HSE run on rhombohedral LaGaO3 (space group R-3c) finished: volume = 12 Å^3/atom [expt.: volume = 11.91 Å³/atom (diffraction)]
r2SCAN+rVV10 run on TlBiS2 (thallium bismuth sulfide) (space group R-3m) finished: shear modulus of elasticity = 25 GPa, E-modulus = 64 GPa